Calculated properties

Formula & Symmetry & Case & Method & Computed band-gap energy [eV] & observed \\
\hline
Ga$_{3}$Al$_{2}$P$_{2}$Sb$_{3}$ & R3m & sheared by +2.25% between the [11-20] and [1-100] axes & HISS & 0.85 & - \\
SrCaO4 & C2 & +1.5% biaxial strain in the (001) plane & PBE0 & 5.83 & - \\
V$_{4}$NiPd & Cmmm & ε$_{biax}$ = +1.5% in the (001) plane & HSE06 & 0.00 & - \\
InAl$_{2}$N$_{3}$ & Imm2 & - & SCAN+rVV10 & 2.13 & - \\
La$_{2}$NiInC & P4/mmm & - & HISS & 0.00 & - \\
RbLiZnF$_{6}$ & P312 & -0.75% strain applied along the [0001] axis & HSE06 & 0.00 & - \\
Ga3BNP3 & Amm2 & - & HSE06 & 0.55 & - \\
Fr$_{2}$AgBiBr$_{2}$Cl$_{4}$ & I4/mmm & - & optB86b-vdW & 1.48 & - \\
Ag$_{6}$Si & C2/m & - & HISS & 0.00 & - \\
Rb$_{2}$Na$_{2}$ZrS$_{3}$Se & P1 & - & LDA & 2.58 & - \\
Li$_{2}$AgAsS$_{4}$ & I-42m & (100)-plane biaxial strain: +4.5%, cell clamped out of plane & HSE03+SOC & 2.24 & - \\
HfZrMoIr & P4mm & - & N12-SX & 0.00 & - \\
KLi$_{2}$P & Fm-3m & - & HSE06 & 2.83 & - \\
In$_{2}$AlGaP$_{3}$As & Cm & (010)-plane biaxial strain: +1%, cell clamped out of plane & r²SCAN & 1.27 & - \\
Cr$_{2}$FeAl & Pmmm & ε$_{biax}$ = +1.2% in the (001) plane & PBEsol+DMFT & 0.00 & - \\
Ba$_{2}$BiTaO$_{6}$ & C2/m & +2% strain applied along the [001] axis & HSEsol & 3.35 & Ba2BiTaO6 (R-3): band gap = 3.2 eV (film, 40 nm, optical absorption) \\
Na$_{4}$RaP$_{2}$ & R-3m & -3% strain along the [1-100] axis, no transverse cell relaxation & PBEsol & 0.73 & - \\
Zr$_{2}$PS$_{2}$ & C2/m & - & HSE03+SOC & 0.00 & - \\
Na$_{3}$AuSe$_{2}$ & R-3c & - & GW (G₀W₀@HSE06) & 3.85 & - \\
W3Ge & P4/mmm & on the lattice of V3Ge & PBEsol & 0.00 & - \\
Al$_{2}$GaInN$_{4}$ & C2/m & 7.5 GPa & DD-RSH-CAM & 4.13 & - \\
NbCuNi6 & Cmmm & at 8 GPa & HSE06 & 0.00 & - \\
AgInSn & Ima2 & - & LDA & 0.00 & - \\
LaInSe2 & R3m & - & DSH+SOC & 1.75 & - \\
Y2PtCu & Amm2 & - & LDA & 0.00 & - \\
BaCu$_{2}$GeS$_{4}$ & P3$_{1}$21 & ε$_{biax}$ = +0.8% in the (0001) plane & PBEsol & 1.03 & unstrained BaCu2GeS4 (P3121): band gap = 2.47 eV (powder) \\
ZnGa$_{4}$P$_{4}$S & R3m & - & HSE06 & 2.28 & - \\
Au2AsPSe8 & P1 & - & TASK & 1.33 & - \\
NaLiZnGeSe$_{4}$ & Pc & - & vdW-DF3-opt2 & 1.70 & - \\
Pb$_{2}$MgSnSe$_{4}$ & P2/m & - & HSE06 & 0.21 & - \\
ZrMo$_{2}$B$_{2}$ & I4/mmm & - & HSE06 & 0.00 & - \\
IrRu7 & Fm-3m & - & PBEsol & 0.00 & - \\